Calculated properties

Pb3Sn2BeTe6 in C2/m
functional: MACE-MPA-0 (machine-learned potential)
ΔH_f: -0.25 eV/atom

Sc₅Co₄Sb in P4/mmm, #123
functional: HSE06
remark: doubtful: it relaxed to a cell whose proportions differ from the given one's by over 8%
ΔH_f: -0.53 eV/atom

Ag₂HgSnS₂Se₂ in P1, #1, P1-ordered, unlike-pair fraction 50%
functional: PBEsol
average volume per atom: 25.7 Å^3/atom

TlInF₆ in R-3, #148, constrained to the BiInF₆ lattice
functional: PET-MAD-S 1.6 (machine-learned potential)
isotropic shear modulus μ (Hill approximation): 19.89 GPa
Hill Young's modulus E_H: 42.54 GPa
elastic constant C11: 34.09 GPa
elastic constant C12: -8.45 GPa
elastic constant C13: 15.01 GPa
elastic constant C33: 70.70 GPa

HfTiZr2O2 in P1
functional: HSE06
calculated bandgap energy: 0.00 eV

MgHfSi₂O₇ in C2, #5
functional: r2SCAN
directionally averaged hole effective mass (harmonic mean): 2.506 mₑ
median of the energy distribution of optical transitions: 11.98 eV

SrBi₂O₆ in P-31m, #162
functional: MS1
average volume per atom: 16.5 Å^3/atom
observed: volume = 15.77 Å³/atom (diffraction)

LiPtPd₂ in P4/mmm, #123, constrained to the MgPtPd₂ lattice
functional: r2SCAN
θ_D^el: 266.2 K

C₂₄H₁₅F₆O₈PS₈ in P-1, #2
functional: SevenNet-l3i5+D3(BJ) (machine-learned potential)
remark: doubtful: the cell isn't fully relaxed
ΔH_f: -0.52 eV/atom

Zn₄Cd₆SeSTe₈ in P1, #1
functional: sX-LDA
calculated direct band gap: 1.321 eV

TiNbSnS₆ in P-31c, #163, constrained to the HfNbSnS₆ lattice
functional: r2SCAN+D3(BJ)
remark: doubtful: the average over energy may be far from the value at the Fermi level itself, and can even change the other way
near-Fermi-level density of states (DOS, window half-width ≈ 0.4 eV): 0.238 states/eV per atom

SrBi₂SnO₆ in R3, #146
functional: DD-r2SCANH
remark: doubtful: the cells may differ in a second way, such as a distortion that only some of them made, so their differences needn't come from the stated change
calculated bandgap energy: 4.69 eV

Cs₂UI₆ in P-3m1, #164
functional: SOGGA11
largest on-site spin moment: 2.123 μB

MgZnPb in P6₃/mmc, #194
functional: HSEsol
calculated bandgap energy: 0.00 eV

In₆WO₁₂ in R-3, #148
functional: HSE06
calculated bandgap energy: 3.69 eV

CaCdPH in P6₃mc, #186, ε_biax = +2% in the (0001) plane, all other strains zero
functional: HSE06
mean nearest-neighbour distance: 2.235 Å
minimum first-shell distance around P: 2.615 Å
longest P bond length in the first coordination shell: 2.615 Å